Gd2Co7-type La2Ni7; r2SCAN meta-GGA (remark: the magnetic order is undecided); magnetic moment per atom: 0.15 μ_B/atom [observed: La2Ni7 (P63/mmc): saturation moment per atom 0.06778 μB (polycrystal, in a saturating field, 5 K, magnetisation to 9 T)]